Computed values

| formula | space group | system | functional | result | measured |
|---|---|---|---|---|---|
| ordered CuIn0.75Al0.25O2 | C2/m | biaxial ε_∥ = +1.5%, (001) plane | GGA-PBEsol | lattice parameter a 11.78 Å; lattice parameter b 3.228 Å; lattice parameter c 11.06 Å; density 6.046 g/cm3; nearest-neighbor distance averaged over all atoms 1.913 Å; shortest Cu–X distance (X in the first shell) 1.825 Å | - |
| Mn2NiAuSb2 | R3m | biaxial ε_∥ = +0.5%, (0001) plane | GGA-PBE | lattice parameter a 4.375 Å; lattice parameter c 21.55 Å; density 8.491 g/cm3; nearest-neighbor distance averaged over all atoms 2.596 Å; shortest Au–X distance (X in the first shell) 2.724 Å; d_max from Au to its first coordination shell 2.838 Å | - |
| ordered Ta0.5Nb0.5Si | R-3m | - | r²SCAN | lattice parameter a 3.632 Å; lattice parameter c 17.77 Å; density 8.102 g/cm3; nearest-neighbor distance averaged over all atoms 2.565 Å; shortest Si–X distance (X in the first shell) 2.563 Å; d_max from Si to its first coordination shell 2.570 Å | - |
| Ag4In | P-6m2 | - | GGA-PBEsol | lattice parameter a 2.987 Å; lattice parameter c 23.17 Å; density 10.13 g/cm3; nearest-neighbor distance averaged over all atoms 2.876 Å | - |
| ordered Mg0.25Cd0.25Zn0.5O | Amm2 | - | GGA-PBEsol | lattice parameter a 3.319 Å; lattice parameter b 7.854 Å; lattice parameter c 8.265 Å; density 5.110 g/cm3; nearest-neighbor distance averaged over all atoms 1.989 Å; shortest Cd–X distance (X in the first shell) 2.122 Å | - |
| NbWSSe3 | P3m1 | biaxial ε_∥ = -1%, (0001) plane | PBE+D3(BJ) | lattice parameter a 3.279 Å; lattice parameter c 12.56 Å; density 7.749 g/cm3; nearest-neighbor distance averaged over all atoms 2.516 Å; shortest Nb–X distance (X in the first shell) 2.567 Å; d_max from Nb to its first coordination shell 2.570 Å | - |
| Sr6CN2Te | P4/mmm | pressure: 1.5 GPa | GGA-PBEsol | lattice parameter a 4.959 Å; lattice parameter c 9.997 Å; density 4.683 g/cm3; nearest-neighbor distance averaged over all atoms 2.678 Å; shortest Sr–X distance (X in the first shell) 2.480 Å; d_max from Sr to its first coordination shell 2.519 Å | - |
| GaAlO3 | Cm | biaxial ε_∥ = +0.75%, (001) plane | GGA-PBEsol | lattice parameter a 12.16 Å; lattice parameter b 3.003 Å; lattice parameter c 5.698 Å; density 4.760 g/cm3; nearest-neighbor distance averaged over all atoms 1.830 Å; shortest O–X distance (X in the first shell) 1.776 Å | - |
| ordered InP0.5Sb0.5 | R3m | - | GGA-PBE | lattice parameter a 4.449 Å; lattice parameter c 21.91 Å; density 5.071 g/cm3; nearest-neighbor distance averaged over all atoms 2.659 Å | - |
| full-Heusler Co2FeSi | - | - | GGA-PBE | lattice parameter a 5.620 Å; density 7.551 g/cm3; nearest-neighbor distance averaged over all atoms 2.434 Å | a = 5.64 Å (bulk) |
| ZrSnSe4 | P2/m | biaxial ε_∥ = -1.5%, (100) plane | PBE+D3(BJ) | lattice parameter a 6.067 Å; lattice parameter b 3.713 Å; lattice parameter c 6.610 Å; density 5.867 g/cm3; nearest-neighbor distance averaged over all atoms 2.689 Å; shortest Se–X distance (X in the first shell) 2.679 Å | - |
| KCrF3 (potassium trifluorochromate(II)) | Pm-3m | pressure: 8 GPa | GGA-PBEsol | lattice parameter a 4.009 Å; density 3.818 g/cm3; nearest-neighbor distance averaged over all atoms 2.170 Å; shortest F–X distance (X in the first shell) 2.004 Å; d_max from F to its first coordination shell 2.004 Å; volumetric change -8.110 % | - |
| 4H-Si | P63/mmc | - | GGA-PBEsol | lattice parameter a 3.838 Å; lattice parameter c 12.61 Å; density 2.320 g/cm3; nearest-neighbor distance averaged over all atoms 2.352 Å; shortest Si–X distance (X in the first shell) 2.351 Å; d_max from Si to its first coordination shell 2.372 Å | a = 3.837, c = 12.586 Å (4-layer polytype, synchrotron X-ray diffraction); Si (phase not stated): density 2.33 g/cm³ (77 K) |
| InGaAlAs3 | Cm | - | GGA-PBEsol | lattice parameter a 13.61 Å; lattice parameter b 4.105 Å; lattice parameter c 5.809 Å; density 4.937 g/cm3; nearest-neighbor distance averaged over all atoms 2.479 Å; conventional unit cell angle β 115.2 deg | - |
| YScNb2O8 | P2 | - | GGA-PBEsol | lattice parameter a 5.007 Å; lattice parameter b 5.402 Å; lattice parameter c 5.153 Å; density 5.356 g/cm3; nearest-neighbor distance averaged over all atoms 1.951 Å; conventional unit cell angle β 95.20 deg | - |
| Tl2MnO2F | C2/m | - | PBE+U | lattice parameter a 6.134 Å; lattice parameter b 3.369 Å; lattice parameter c 19.24 Å; conventional unit cell angle β 91.20 deg | - |